Calculated properties

Ir₅Re in Cmmm, orthorhombic, (001) plane strained biaxially by -1.5% | r²SCAN | volume: 14 Å^3/atom
AgAlS2 in P3m1, +0.5% biaxial strain in the (10-10) plane | PET-OMAD-S (machine-learned potential) | volume: 18 Å^3/atom [lab value: unstrained AgAlS2 (P3m1): volume 18.14 Å³/atom (diffraction)]
half-Heusler NiZrGe, (001) plane strained biaxially by -1.5% | LDA | volume: 16 Å^3/atom
AlCuMg in I4mm, tetragonal | rev-vdW-DF2 | volume: 16 Å^3/atom